monoclinic Au₂Pd₃ (space group P2₁/m) by r2SCAN meta-GGA -> E_form -0.05 eV atom⁻¹
Nd6P4Te (space group Cmcm) by r2SCAN meta-GGA -> E_form -1.65 eV atom⁻¹
hexagonal RhNi₃CaC (space group P6/mmm) by r²SCAN+rVV10 -> E_form -0.14 eV atom⁻¹
trigonal NiTi₃₆ (space group P3̄m1), non-spin-polarized by r2SCAN meta-GGA -> E_form 0.06 eV atom⁻¹
LiCrTiO4 (space group Imma) by r2SCAN meta-GGA -> E_form -2.82 eV atom⁻¹
monoclinic ordered IrSn₀.₀₆₂₅Si₀.₉₃₇₅ (space group Cm) by r2SCAN meta-GGA -> E_form -0.69 eV atom⁻¹
tetragonal PdBaSi₃ (space group I4mm) by r2SCAN meta-GGA -> E_form -0.50 eV atom⁻¹
triclinic Al₁₇O₂₁N₃ (space group P1) by r2SCAN meta-GGA -> E_form -3.01 eV atom⁻¹
Ca12V7TcO32 (space group P1) by r2SCAN meta-GGA -> E_form -3.00 eV atom⁻¹
hexagonal Pd₆La₂P₃ (space group P6̄2m) by r2SCAN meta-GGA -> E_form -1.00 eV atom⁻¹
monoclinic ordered AgGaTe₁.₅S₀.₅ (space group C2) by r²SCAN+rVV10 -> E_form -0.36 eV atom⁻¹
orthorhombic InHg₃I₄ (space group Cmcm) by r²SCAN+rVV10 -> E_form -0.35 eV atom⁻¹
FeSi-type RuGe by r2SCAN meta-GGA -> E_form -0.26 eV atom⁻¹
orthorhombic CaLiAs (space group Pnma) by r2SCAN meta-GGA -> E_form -1.23 eV atom⁻¹
cubic Ti₃ScC₄ (space group Pm3̄m) by r2SCAN meta-GGA -> E_form -0.77 eV atom⁻¹
orthorhombic barium monosilicide (BaSi) (space group Cmcm) by r2SCAN meta-GGA -> E_form -0.53 eV atom⁻¹ [measured: formation enthalpy = -100.2 kJ/mol (powder, Knudsen effusion vapour pressures)]
tetragonal Ni₂ZrSi₃ (space group I4/mmm) by r2SCAN meta-GGA -> E_form -0.71 eV atom⁻¹
tetragonal TaXe₈I₇F₅₆ (space group I4) by r²SCAN+rVV10 -> E_form -1.56 eV atom⁻¹
alpha-bismuth sesquioxide, non-spin-polarized by r2SCAN meta-GGA -> E_form -1.28 eV atom⁻¹ [measured: Bi2O3 (P21/c): formation enthalpy = -573.9 kJ/mol]
monoclinic SnZnCu₂Te₂Se₂ (space group C2) by r²SCANh -> E_form -0.41 eV atom⁻¹
Li4MgAl (space group P3m1) by r²SCAN+rVV10 -> E_form -0.08 eV atom⁻¹
cubic ZnPdTi₆ (space group Pm3̄) by r2SCAN meta-GGA -> E_form -0.23 eV atom⁻¹
cubic SnPdTi₆ (space group Pm3̄) by r2SCAN meta-GGA -> E_form -0.32 eV atom⁻¹
cubic Mn₃MgO₄ (space group Pm3̄m) by r²SCAN+U -> E_form -2.21 eV atom⁻¹
monoclinic Sn₂NaTe₃ (space group C2/m) by r²SCAN+rVV10 -> E_form -0.48 eV atom⁻¹
tetragonal RuY₂ (space group I4/mcm) by r2SCAN meta-GGA -> E_form -0.30 eV atom⁻¹
Y3Pt4Si4 (space group Immm) by r2SCAN meta-GGA -> E_form -1.17 eV atom⁻¹
trigonal Sc₂LuN₃ (space group P3̄m1) by r2SCAN meta-GGA -> E_form -2.12 eV atom⁻¹
tetragonal W₁₈Si₃₆C (space group P4̄m2), non-spin-polarized by r2SCAN meta-GGA -> E_form -0.20 eV atom⁻¹
monoclinic ordered YBi₂Ta₀.₇₅Nb₀.₂₅O₇ (space group P2/m) by r²SCANh -> E_form -2.44 eV atom⁻¹
Cr4OsGaC2 (space group P-6m2) by r2SCAN meta-GGA -> E_form -0.01 eV atom⁻¹
orthorhombic TiSr₂₄Ge₇O₄₀ (space group Imm2) by r²SCANh -> E_form -2.83 eV atom⁻¹